First-principles data

formula & space group & system & functional & remark & cell volume per atom [Å^3/atom] & experiment \\
\hline
CdBH$_{5}$ & C2/c, no. 15 & -1.5% biaxial strain in the (001) plane & r2SCAN meta-GGA & - & 9.8 & - \\
SnMgSeTe & P63mc & - & rev-vdW-DF2 & - & 31.4 & - \\
KNaUCl$_{6}$ & Cm, no. 8 & - & DFT (PBEsol) & - & 29.9 & - \\
Cl (elemental chlorine) & Cmce, no. 64 & - & DFT-LDA & - & 20.5 & volume 29.05 Å³/atom (diffraction) \\
TiTaO$_{4}$ & C2/m, no. 12 & - & DFT (PBEsol) & doubtful & 12.7 & - \\
Sr$_{4}$CuAg$_{3}$Zn$_{2}$ & Cm, no. 8 & - & r2SCAN meta-GGA & - & 26.7 & - \\
SnSiTe$_{3}$ & P$\bar{3}$1m, no. 162 & - & rev-vdW-DF2 & - & 31.2 & - \\
Si$_{2}$C$_{3}$ & Imma, no. 74 & - & r²SCAN+D3(BJ)-ATM & - & 11.1 & - \\
scheelite SrWO4 & I41/a & - & r2SCAN meta-GGA & - & 14.8 & - \\
Mn4Co8ZnIn3 & Pm-3m & +1% biaxial strain in the (110) plane & PET-OMat-S (machine-learned potential) & - & 13.0 & - \\
PbS (lead monosulfide) & Pm$\bar{3}$m, no. 221 & at 1.5 GPa & PET-MAD-S 1.6 (machine-learned potential) & - & 23.4 & PbS (Fm-3m) at ambient pressure: volume 26.15 Å³/atom (diffraction) \\
Cr$_{2}$FeGaN & P4/mmm, no. 123 & -1.2% biaxial strain in the (001) plane & DFT (PBEsol) & - & 10.4 & - \\